HSE06 hybrid DFT run on LiSr2AgO4 (space group P4/mmm) finished: volume = 13.8 Å³/atom
DFT (PBEsol) run on FeRhCoSi (space group F-43m), -2% uniaxial strain along [001] finished: volume = 11.8 Å³/atom
rVV10 run on tin sesquisulfide (space group C2/m) finished: volume = 24.2 Å³/atom [measured: Sn2S3 (Pnma): volume = 23.28 Å³/atom (diffraction)]
MACE-MPA-0 (machine-learned potential) run on two-layer pseudowollastonite (calcium metasilicate), +1% biaxial strain in the (001) plane finished: volume = 13.9 Å³/atom [measured: unstrained CaSiO3 (C2/c): volume = 13.27 Å³/atom (diffraction)]
WC run on Au2AgGa (space group I4/mmm) finished: volume = 16.8 Å³/atom
DFT (PBEsol) run on Pb2CdSnTe4 (space group P4mm), -2.4% biaxial strain in the (110) plane finished: volume = 30.0 Å³/atom
MACE-MPA-0+D3(BJ) (machine-learned potential) run on rock-salt CaTe (space group Fm-3m), +4.5% biaxial strain in the (110) plane finished: volume = 33.2 Å³/atom [measured: unstrained CaTe (Fm-3m): volume = 31.93 Å³/atom (diffraction)]
HSEsol run on CaLaAgGa (space group F-43m) finished: volume = 25.6 Å³/atom
r²SCAN+SOC run on InAl3SbAs3 (space group P3m1), -1.5% biaxial strain in the (10-10) plane finished: volume = 25.3 Å³/atom
DFT (PBEsol) run on monoclinic HfO2 (space group P21/c), at 6 GPa finished: volume = 10.9 Å³/atom [measured: HfO2 (P21/c) at ambient pressure: volume = 11.53 Å³/atom (diffraction)]
DFT (PBEsol) run on NiBiSe (space group Pmn21) finished: volume = 20.1 Å³/atom
r2SCAN meta-GGA run on YHg2 (space group P6/mmm) finished: volume = 23.9 Å³/atom [measured: volume = 23.23 Å³/atom (diffraction)]